formula  symmetry  case  theory  remark  result  expt.
cesium potassium hydride (Cs4KH5)  R-3m  -  r2SCAN  -  theoretical electronic band gap 2.7 eV  -
Sn2GeSiO8  C2/m  -  r2SCAN  -  directionally averaged hole effective mass (harmonic mean) 1.391 m_e; polycrystalline shear modulus in the Voigt-Reuss-Hill approximation 128.2 GPa; VRH-averaged elastic modulus E 327.1 GPa; Poisson's ratio (Hill) 0.276; longitudinal wave velocity of the polycrystalline aggregate 8.129 km/s  -
Cd2SiGePAs3  P1  -  PBEsol  -  bulk modulus 67 GPa  -
Co-Cu-In compound CoCu2In2  P3m1  pressure: 8 GPa  PET-OMat-S (machine-learned potential)  without LO-TO splitting  ω_max(Γ) 243 cm-1  -
Na2CdGeS4  I-42m  -  r2SCAN  -  c33 112.8 GPa; c44 7.34 GPa; max. Γ phonon freq. (computed cell) 392.0 cm-1; Poisson's ratio (Hill) 0.328; longitudinal wave velocity of the polycrystalline aggregate 3.830 km/s; transverse acoustic velocity vT in polycrystalline form 1.938 km/s  -
Hf-Sc-Ag compound Hf3ScAg4  I4mm  -  SOGGA11  -  theoretical electronic band gap 0.0 eV  -
Ti3S4Se2  P3m1  -  r2SCAN+D3(BJ)  -  softest optical mode frequency at q = 0 (negative if unstable) 28.33 cm-1  -
Sr4SbTe2Cl  I4/mmm  -  SevenNet-0+D3(BJ) (machine-learned potential)  -  softest optical mode frequency at q = 0 (negative if unstable) -31.57 cm-1  -
LaRh2Si2N  I4/mmm  +1.5% biaxial strain in the (100) plane  HSE06  -  DOS within ~0.2 eV of EF 0.270 states/eV per atom; ΔE vs. the undeformed cell 6.082 meV atom⁻¹; mean in-plane normal stress in the tension-positive convention 4.146 GPa  -
CdHg3Zn4Te8  P3m1  -  GW (G0W0 from r2SCAN)  -  theoretical electronic band gap 0.8 eV  -
lithium silver gallium telluride (LiAgGa2Te4)  I-4  +2.4% [110] uniaxial strain  r2SCAN+D4  -  volume per atom 30 Å^3/atom  -
rubidium sodium cadmium phosphide (RbNaCd2P2)  P4mm  -  PET-MAD-S 1.6 (machine-learned potential)  -  heat of formation -0.4 eV per atom  -
lanthanum yttrium vanadium oxide (LaYV2O8)  I-4m2  pressure: 6 GPa  TM  -  volume per atom 14 Å^3/atom  -
La-Pt-Sn compound LaPtSn  P-6m2  under biaxial strain of -1.2% in the (11-20) plane  PET-MAD-S 1.6 (machine-learned potential)  -  volume per atom 25 Å^3/atom  unstrained LaPtSn (Pnma): volume = 23.63 Å³/atom (diffraction)
MnNb2Rh3  P4/mmm  -  PBEsol  not the ground state  softest optical mode frequency at q = 0 (negative if unstable) 91.06 cm-1  -
VIr3  Pm-3m  -  r2SCAN  -  bulk modulus 350 GPa  -